First-principles data

r²SCAN+rVV10 predicts that BiTeI (space group P21/m) has a formation energy of -0.40 eV/atom. In experiments on BiTeI (P3m1), the formation enthalpy is -82.58 kJ/mol (298 K, EMF data of Aliev and Babanly 2008).
r²SCAN+rVV10 predicts that BeAg2SiTe4 (space group I-4) has a formation energy of -0.17 eV/atom.
r²SCAN+U gives a statistically disordered mixed crystal of Mg0.25Ni0.75O (space group Fm-3m) a formation energy of -1.69 eV/atom.
r²SCAN gives Ga2Ti5C3 (space group R-3m) a formation energy of -0.90 eV/atom.
r²SCAN+rVV10 predicts that Tm3PmNd4Se8 (space group R-3m) has a formation energy of -2.08 eV/atom.
r²SCAN predicts that a statistically disordered mixed crystal of LaRh0.25Sc0.75O3 (space group Pnma) has a formation energy of -3.48 eV/atom.
r²SCAN+U predicts that a statistically disordered mixed crystal of NiRh0.75Mn0.25F6 (space group R-3) has a formation energy of -2.08 eV/atom.
r²SCAN+rVV10 gives monoclinic GaTe (space group C2/m) a formation energy of -0.42 eV/atom. In experiments on it, the formation enthalpy is -78 kJ/mol (298 K, calorimetry).
r²SCAN predicts that Pd5As (space group C2/m) has a formation energy of -0.27 eV/atom.
r²SCAN predicts that a statistically disordered mixed crystal of Pd0.278Mn0.722NiAs (space group P-62m) has a formation energy of -0.36 eV/atom.
r²SCAN+U gives VZrF6 (space group Fm-3m) a formation energy of -3.66 eV/atom.
r²SCAN predicts that a statistically disordered mixed crystal of Rh0.25Fe0.75Ga3 (space group P42/mnm) has a formation energy of -0.19 eV/atom.